First-principles data

We ran r2SCAN meta-GGA on In2Ga2P2AsSb (space group C2) (3 + 3 superlattice) and found that its directionally averaged hole effective mass (harmonic mean) is 0.127 m0.

When Fe₂MnSi (space group P4/mmm, tetragonal) is calculated with r2SCAN meta-GGA (remark: doubtful), the V/N is 12 Å3/atom. Measurements on Fe2MnSi (Fm-3m) find a volume of 10.92 Å³/atom (diffraction).

We ran rVV10 on Bi₂Se₂ICl (space group P3m1, trigonal) (superlattice, 1/1 stacking) (remark: doubtful: it includes the strain energy of another functional's geometry) and found that its formation enthalpy is -0.7 eV per atom.

When ZrRb₂I₃Br₃ (space group R3̄m, rhombohedral) (superlattice, 2/2 stacking) is calculated with r2SCAN meta-GGA (remark: doubtful), the average electron effective mass is 1.44 m0.

When GaInAu₂Hf₂ (space group R3m, rhombohedral) (superlattice, 1/1 stacking) is calculated with DFT (PBEsol), the average electron effective mass is 0.33 m0.

We ran SOGGA on CuGdSi (space group P6₃/mmc, hexagonal) and found that its formation enthalpy is -0.7 eV per atom.

When B27-TiB is calculated with DFT-LDA (remark: doubtful: it includes the strain energy of another functional's geometry), the formation enthalpy is -0.9 eV per atom. Experimentally, it has a formation enthalpy of -160.2 kJ/mol (orthorhombic, 298 K).

When CdNiPtTi (space group I4̄m2, tetragonal) is calculated with DFT (PBEsol), the V/N is 15 Å3/atom.

We ran DFT (PBEsol) on Ru₂Hf₂SiGe (space group P6̄m2, hexagonal) (superlattice, 2/2 stacking) and found that its V/N is 16 Å3/atom.

When Al₃CuRh₂Pt₂ (space group Pmm2, orthorhombic) (superlattice, 2/2 stacking) is calculated with r2SCAN meta-GGA, the calculated bandgap energy is 0.0 eV.

When CuLiRu₂Sc₄ (space group P4/mmm, tetragonal) (superlattice, 1/1 stacking) is calculated with PET-OMat-S (machine-learned potential), the arithmetic mean of the Voigt and Reuss shear moduli is 38.93 GPa, the VRH-averaged elastic modulus E is 103.2 GPa, the ν_VRH is 0.325, the longitudinal sound speed in the polycrystalline material is 5.238 km s⁻¹, the transverse acoustic velocity v_T in polycrystalline form is 2.667 km s⁻¹ and the θ_D from elastic constants is 345.0 K.

We ran vdW-DF3-opt2 on Sc₄As₂BiSb (space group R3̄m, rhombohedral) (superlattice, 1/1 stacking) (remark: doubtful: it includes the strain energy of another functional's geometry) and found that its formation enthalpy is -1.1 eV per atom.